With r2SCAN, we obtain for Ag4Au7Ge [#2] an Ag 4d PDOS at EF (states/eV/Ag atom) of 0.042, an Au 5d PDOS at EF (states/eV/Au atom) of 0.087, a Ge 4s PDOS at EF (states/eV/Ge atom) of 0.10 and a Ge 4p PDOS at EF (states/eV/Ge atom) of 0.47. Calculations on NpO2 [#225] with r2SCAN yield a DOS effective mass md* of the conduction band of 8.6 mₑ, an effective density of states for electrons at T = 300 K of 6.3e+20 per cm³, a splitting between the lowest CB and the next like-spin CB of 0.44 eV, an absolute energy difference between the majority- and minority-spin conduction band edges of 0.88 eV, a hole effective mass of 3.8 mₑ and an effective hole mass for density of states calculations of 7.4 mₑ. Calculations on Na2Sr2MoO6 [#12] with r2SCAN yield an E_form of -2.41 eV per atom. Calculations on ScPuF6 [#225] with r²SCAN+U yield an electric field gradient (EFG) Vzz at scandium nuclei of -0.55 ×10²¹ V/m², a quadrupole asymmetry parameter for scandium of 0.00, a magnitude of the Sc quadrupole coupling constant of 2.93 MHz, a maximum scandium nuclear quadrupole resonance (NQR) frequency of 0.627 MHz, an electric field gradient (EFG) Vzz at fluorine nuclei of 5.17 ×10²¹ V/m² and a quadrupole asymmetry parameter for fluorine of 0.03. Calculations on CoGe2 [#12] with r2SCAN yield a reflectivity for light of wavelength 450 nm of 50 %, a reflectivity for light of wavelength 550 nm of 52 %, a reflectivity for light of wavelength 633 nm of 52 % and a reflectivity for light of wavelength 650 nm of 51 %. Calculations on Mn2Al5 [#12] with r2SCAN yield a Mn 3d PDOS at EF (states/eV/Mn atom) of 0.65 and an Al 3p PDOS at EF (states/eV/Al atom) of 0.18. Calculations on La4Sb3O4 [#38] with r2SCAN yield a plasma energy of 2.71 eV, an RMS Fermi velocity of 7.17 ×10⁵ m/s, a λ × ρ0 of 50.4 ×10⁻¹⁶ Ω m², a minimum unscreened plasma frequency of 0.32 eV, a largest intraband plasma frequency of 3.53 eV and an electrical resistivity times electron mean free path (ρ·λ) for transport along the best axis of 29.8 ×10⁻¹⁶ Ω m². With HSE06, we obtain for Rh2IrAu [P4/mmm] a theoretical band gap of 0.00 eV. With r²SCAN+rVV10, we obtain for CaLaBr4 [#15] a Ca 3d PDOS at EF (states/eV/Ca atom) of 0.039, a La 5d PDOS at EF (states/eV/La atom) of 0.39, a La 4f PDOS at EF (states/eV/La atom) of 0.26 and a Br 4p PDOS at EF (states/eV/Br atom) of 0.005. When MgSO4 (Cmcm) is measured, the quadrupole coupling is 2.14 MHz (for S, for ³³S, by solid-state NMR). With r2SCAN, we obtain for α-MgSO4 a magnitude of the S quadrupole coupling constant of 1.54 MHz and a maximum sulfur nuclear quadrupole resonance (NQR) frequency of 0.848 MHz. With r2SCAN, we obtain for Dy4Ni10Ga21 [#12] a ρλ product along the least favorable axis of 71.4 ×10⁻¹⁶ Ω m². Calculations on inverse perovskite LiSrH3 with r2SCAN yield a V/N of 10.9 Å³ per atom.